Simulation summary

According to PBE+D3(BJ), tungsten disulphide (WS<sub>2</sub>) (P6<sub>3</sub>/mmc, No. 194) has an electron effective mass of 0.50 m0.
At the GGA-PBE level, the (11-20) face of In<sub>2</sub>GaAlN<sub>4</sub> (R3m, No. 160) (5.0 Å slab) shows a computed band gap of 0.5 eV.
At the GGA-PBE level, TiMoFe<sub>2</sub> (P4/mmm, No. 123) shows a formation energy from the elements of -0.1 eV/atom.
At the r²SCAN level, the (110) face of lithium gallium oxide (LiGaO<sub>2</sub>) (P4/mmm, No. 123) (4.2 Å slab) shows a computed lowest direct bandgap of 2.136 eV. Experimentally, bulk LiGaO2 (Pna21) has a band gap of 5.6 eV (powder, optical band gap).
At the LDA level, Pb<sub>2</sub>SO (Pmc2<sub>1</sub>, No. 26) (remark: doubtful: it includes the strain energy of another functional's geometry) shows a formation energy from the elements of -0.8 eV/atom.
At the GGA-PBEsol level, BaSrCaReS<sub>6</sub> (I-4, No. 82) (remark: doubtful: the average over energy may be far from the value at the Fermi level itself, and can even change the other way) shows a density of states within about 0.4 eV of the Fermi energy of 0.485 states/eV per atom.
At the GGA-PBE level, a sheet of HfZrV2S8 shows a density of states within about 0.4 eV of the Fermi energy of 0.442 states/eV per atom, a spin polarization around the Fermi energy of 83.72 %, a largest single-site spin moment (m<sub>max</sub>) of 1.029 Bohr magnetons and an alloy formation energy referenced to the corresponding HfVS<sub>4</sub> and ZrVS<sub>4</sub> sheets of 0.172 meV atom⁻¹.
At the GGA-PBE level, TaTi<sub>3</sub>Si<sub>4</sub> (Pmmm, No. 47) shows a density of states within about 0.4 eV of the Fermi energy of 0.582 states/eV per atom.
At the GGA-PBE level, Sc2TaNbO8 (P2) shows a formation energy from the elements of -3.1 eV/atom.
According to MACE-MPA-0 (machine-learned potential), InAlCTe (R3m, No. 160) (remark: doubtful: it relaxed to a cell whose proportions differ from the given one's by over 8%; without LO-TO splitting) has a highest-frequency Γ mode without LO–TO splitting of 531 cm⁻¹.
At the GGA-PBE level, the (111) face of face-centered cubic gold (11.8 Å slab) (remark: doubtful: it includes the strain energy of another functional's geometry) shows a γ<sub>surf</sub> of 0.9 J/m2. Measurements on Au (Fm-3m) find a mean surface energy of 1.41 J/m² (at melting point, in vacuum, zero creep).
At the GGA-PBE level, a (001) film of RuPt4 (about 14 Å thick ({110} on the underlying cubic axes), with Au for the outermost Pt) shows a density of states within about 0.2 eV of the Fermi energy of 1.209 states/eV per atom.